CuCaP2O7 [P21/c, no. 14] / DFT (PBEsol) (remark: in its own antiferromagnetic order) / magnetic moment 0.00 μB per atom
rock-salt CrN [Fm-3m] / r2SCAN0 (remark: in its own antiferromagnetic order) / magnetic moment 0.00 μB per atom
GdPt2 [Fd-3m] / rVV10 (remark: in its own antiferromagnetic order) / magnetic moment 0.00 μB per atom; vs expt.: net moment 2.33 μB/atom (roughly, by magnetic measurements)
Ce-Co-In compound CeCoIn5 [P4/mmm, no. 123] / RPBE / magnetic moment 0.12 μB per atom
MnP-type cobalt monophosphide / r2SCAN+D4 / magnetic moment 0.14 μB per atom
Heusler GaVNi2 / r2SCAN+D4 / magnetic moment 0.00 μB per atom
rutile CrO2 [P42/mnm] / LAK / magnetic moment 0.67 μB per atom; vs expt.: saturation moment per atom 0.677 μB (extrapolated to 0 K)
MnGeP2 [I-42d] / r2SCAN+D4 (remark: in its own antiferromagnetic order) / magnetic moment 0.00 μB per atom
Gd-Al compound GdAl2 [Fd-3m, no. 227] / HSEsol / magnetic moment 2.46 μB per atom; vs expt.: saturation moment per atom 2.37 μB
NaMnF3 [Pnma] / vdW-DF3-opt2 (remark: in its own antiferromagnetic order) / magnetic moment 0.00 μB per atom
Th3P4-type Nd3Te4 / r2SCAN+rVV10 (remark: 4f moments left out) / magnetic moment 0.00 μB per atom
CoBr2 [P-3m1] / revTPSS (remark: it relaxed far from the starting structure; in its own antiferromagnetic order) / magnetic moment 0.00 μB per atom
barium nickel tungstate [Fm-3m, no. 225] / HSE06+D3 (remark: in its own antiferromagnetic order) / magnetic moment 0.00 μB per atom
CeSn3 [Pm-3m] / BLYP (remark: in its own antiferromagnetic order) / magnetic moment 0.00 μB per atom
Ce2O3 [P-3m1] / HSE06+D3 (remark: in its own antiferromagnetic order) / magnetic moment 0.00 μB per atom
kagome Sn2Fe3 [R-3m, no. 166] / vdW-DF2 / magnetic moment 1.26 μB per atom; vs expt.: net moment 1.26 μB/atom (roughly, at 5 K, by magnetometry, on a single crystal)